First-principles data

HSE predicts that ordered Ba₀.₅Sr₀.₂₅Ca₀.₂₅ (space group F4̄3m) has a Poisson's ratio (Hill) of 0.238.
r²SCAN predicts that B2 AlY has a Poisson's ratio (Hill) of 0.253.
GGA-PBEsol predicts that Sr2AuCu (space group R3m) has a Poisson's ratio (Hill) of 0.316, a longitudinal sound speed in the polycrystalline material of 2.666 km/s, a transverse acoustic velocity v_T in polycrystalline form of 1.382 km/s and a Debye temperature from elastic wave velocities of 144.7 K.
GGA-PBEsol gives Sr2AgSi (space group Amm2) a Poisson's ratio (Hill) of 0.285, a longitudinal sound speed in the polycrystalline material of 3.745 km/s, a transverse acoustic velocity v_T in polycrystalline form of 2.055 km/s and a Debye temperature from elastic wave velocities of 221.8 K.
GAM predicts that Mg₆NPSb₂ (space group Fm3̄m) has a Poisson's ratio (Hill) of 0.225, a longitudinal sound speed in the polycrystalline material of 5.493 km/s, a transverse acoustic velocity v_T in polycrystalline form of 3.274 km/s and a Debye temperature from elastic wave velocities of 399.1 K.
GGA-PBEsol predicts that Nb2PtAu (space group Cmmm) has a Poisson's ratio (Hill) of 0.307, a longitudinal sound speed in the polycrystalline material of 4.988 km/s, a transverse acoustic velocity v_T in polycrystalline form of 2.633 km/s and a Debye temperature from elastic wave velocities of 345.3 K.
GGA-PBEsol predicts that Rh₆Zr₂B (space group Fm3̄m) has a Poisson's ratio (Hill) of 0.298, a longitudinal sound speed in the polycrystalline material of 6.104 km/s, a transverse acoustic velocity v_T in polycrystalline form of 3.273 km/s and a Debye temperature from elastic wave velocities of 450.9 K.
PET-OMAD-S (machine-learned potential) gives galena (lead sulfide) (space group Fm3̄m) a Poisson's ratio (Hill) of 0.295, a longitudinal sound speed in the polycrystalline material of 3.354 km/s, a transverse acoustic velocity v_T in polycrystalline form of 1.808 km/s and a Debye temperature from elastic wave velocities of 203.5 K. Measurements on it find a Poisson's ratio of 0.28 (rock salt, ultrasonic sound velocity), a longitudinal speed of sound of 3.649 km/s (295 K, Voigt-Reuss-Hill average of measured elastic constants), a transverse speed of sound of 1910 m/s, or 1.91 km/s (NaCl type) and a Debye temperature of 227 K (200 K, calorimetric).
GGA-PBEsol gives MgLiRbS₂ (space group I4̄m2) (remark: doubtful) a Poisson's ratio (Hill) of 0.263.
HISS gives TaZr₃C (space group Pm3̄m) a Poisson's ratio (Hill) of 0.260, a longitudinal sound speed in the polycrystalline material of 5.861 km/s, a transverse acoustic velocity v_T in polycrystalline form of 3.338 km/s and a Debye temperature from elastic wave velocities of 415.9 K.
GGA-PBEsol gives hcp Ca (space group P63/mmc) (remark: doubtful) a Poisson's ratio (Hill) of 0.286. In the lab, Ca (Fm-3m) shows a Poisson's ratio of 0.305.
GGA-PBEsol gives rock-salt calcium selenide a Poisson's ratio (Hill) of 0.227, a longitudinal sound speed in the polycrystalline material of 5.023 km/s, a transverse acoustic velocity v_T in polycrystalline form of 2.984 km/s and a Debye temperature from elastic wave velocities of 335.3 K.
GGA-PBEsol gives VScF₆ (space group Fm3̄m) a Poisson's ratio (Hill) of 0.309, a longitudinal sound speed in the polycrystalline material of 7.632 km/s, a transverse acoustic velocity v_T in polycrystalline form of 4.016 km/s and a Debye temperature from elastic wave velocities of 540.2 K.
r²SCAN gives molybdenum (space group Pm3̄n) a Poisson's ratio (Hill) of 0.332, a longitudinal sound speed in the polycrystalline material of 6.350 km/s, a transverse acoustic velocity v_T in polycrystalline form of 3.186 km/s and a Debye temperature from elastic wave velocities of 422.6 K. As measured, Mo (Im-3m) has a Poisson's ratio of 0.31 (polycrystal, arc-cast), a longitudinal speed of sound of 6.29 km/s (293 K), a transverse speed of sound of 3510 m/s, or 3.51 km/s and a Debye temperature of 423 K (compiled low-temperature limit).
GGA-PBEsol gives Cu₃LiNi₈ (space group P3̄m1) a Poisson's ratio (Hill) of 0.304, a longitudinal sound speed in the polycrystalline material of 5.853 km/s, a transverse acoustic velocity v_T in polycrystalline form of 3.106 km/s and a Debye temperature from elastic wave velocities of 470.5 K.
GGA-PBEsol gives TaTi₃O (space group Pm3̄m) a Poisson's ratio (Hill) of 0.330, a longitudinal sound speed in the polycrystalline material of 5.862 km/s, a transverse acoustic velocity v_T in polycrystalline form of 2.951 km/s and a Debye temperature from elastic wave velocities of 408.5 K.
GGA-PBEsol predicts that ordered Mg₀.₇₅Hg₀.₂₅S (space group P4̄3m) has a Poisson's ratio (Hill) of 0.365, a longitudinal sound speed in the polycrystalline material of 4.771 km/s, a transverse acoustic velocity v_T in polycrystalline form of 2.201 km/s and a Debye temperature from elastic wave velocities of 258.9 K.
GGA-PBEsol gives In₂BaO₄ (space group Fd3̄m) a Poisson's ratio (Hill) of 0.404, a longitudinal sound speed in the polycrystalline material of 4.833 km/s, a transverse acoustic velocity v_T in polycrystalline form of 1.942 km/s and a Debye temperature from elastic wave velocities of 260.1 K.
GGA-PBEsol gives AgIrW₂ (space group Pmmm) a Poisson's ratio (Hill) of 0.291, a longitudinal sound speed in the polycrystalline material of 5.063 km/s, a transverse acoustic velocity v_T in polycrystalline form of 2.750 km/s and a Debye temperature from elastic wave velocities of 368.8 K.
HSE gives PdGeTe (space group F4̄3m) a Poisson's ratio (Hill) of 0.385, a longitudinal sound speed in the polycrystalline material of 3.930 km/s, a transverse acoustic velocity v_T in polycrystalline form of 1.699 km/s and a Debye temperature from elastic wave velocities of 204.1 K.
r²SCAN predicts that Cu₃AsSe₄ (space group P4̄3m) has a Poisson's ratio (Hill) of 0.349, a longitudinal sound speed in the polycrystalline material of 4.228 km/s, a transverse acoustic velocity v_T in polycrystalline form of 2.036 km/s and a Debye temperature from elastic wave velocities of 245.3 K. When Cu3AsSe4 (I-42m) is measured, the longitudinal speed of sound is 3.5 km/s (298 K, ultrasound) and the transverse speed of sound is 2.1 km/s (298 K, ultrasound). When Cu3AsSe4 (sphalerite, F-43m) is measured, the Debye temperature is 169 K.
GGA-PBEsol gives Mg3NSb (space group Pm-3m) a Poisson's ratio (Hill) of 0.193, a longitudinal sound speed in the polycrystalline material of 6.332 km/s, a transverse acoustic velocity v_T in polycrystalline form of 3.904 km/s and a Debye temperature from elastic wave velocities of 505.3 K.
GGA-PBEsol gives aluminum tantalate (space group F4̄3m) a Poisson's ratio (Hill) of 0.400, a longitudinal sound speed in the polycrystalline material of 6.360 km/s, a transverse acoustic velocity v_T in polycrystalline form of 2.596 km/s and a Debye temperature from elastic wave velocities of 304.1 K.
GGA-PBEsol predicts that AgHf (space group Pmma) has a Poisson's ratio (Hill) of 0.373, a longitudinal sound speed in the polycrystalline material of 3.685 km/s, a transverse acoustic velocity v_T in polycrystalline form of 1.660 km/s and a Debye temperature from elastic wave velocities of 209.9 K.
GGA-PBEsol gives Sc2AuCuGe2 (space group P3m1) a Poisson's ratio (Hill) of 0.269, a longitudinal sound speed in the polycrystalline material of 4.960 km/s, a transverse acoustic velocity v_T in polycrystalline form of 2.788 km/s and a Debye temperature from elastic wave velocities of 358.5 K.
LDA predicts that GaSc₃N (space group Pm3̄m) has a Poisson's ratio (Hill) of 0.196, a longitudinal sound speed in the polycrystalline material of 7.522 km/s, a transverse acoustic velocity v_T in polycrystalline form of 4.628 km/s and a Debye temperature from elastic wave velocities of 606.0 K.
GGA-PBEsol predicts that TiFeTe (space group F-43m) has a Poisson's ratio (Hill) of 0.288, a longitudinal sound speed in the polycrystalline material of 5.899 km/s, a transverse acoustic velocity v_T in polycrystalline form of 3.218 km/s and a Debye temperature from elastic wave velocities of 420.0 K.
AM05 gives Al₂MgSe₄ spinel a Poisson's ratio (Hill) of 0.314, a longitudinal sound speed in the polycrystalline material of 4.950 km/s, a transverse acoustic velocity v_T in polycrystalline form of 2.576 km/s and a Debye temperature from elastic wave velocities of 305.5 K.
GGA-PBEsol predicts that PdHfBa₂O₆ (space group Fm3̄m) has a Poisson's ratio (Hill) of 0.252, a longitudinal sound speed in the polycrystalline material of 6.128 km/s, a transverse acoustic velocity v_T in polycrystalline form of 3.529 km/s and a Debye temperature from elastic wave velocities of 492.4 K.
GGA-PBEsol predicts that W₅Ta₃ (space group Im3̄m) has a Poisson's ratio (Hill) of 0.327, a longitudinal sound speed in the polycrystalline material of 4.790 km/s, a transverse acoustic velocity v_T in polycrystalline form of 2.429 km/s and a Debye temperature from elastic wave velocities of 319.7 K.
GGA-PBEsol gives ScHfIr2 (space group Cmmm) a Poisson's ratio (Hill) of 0.337, a longitudinal sound speed in the polycrystalline material of 4.460 km/s, a transverse acoustic velocity v_T in polycrystalline form of 2.212 km/s and a Debye temperature from elastic wave velocities of 289.4 K.
GGA-PBEsol gives MgSnF6 (space group Fm-3m) a Poisson's ratio (Hill) of 0.289, a longitudinal sound speed in the polycrystalline material of 6.049 km/s, a transverse acoustic velocity v_T in polycrystalline form of 3.296 km/s and a Debye temperature from elastic wave velocities of 439.2 K.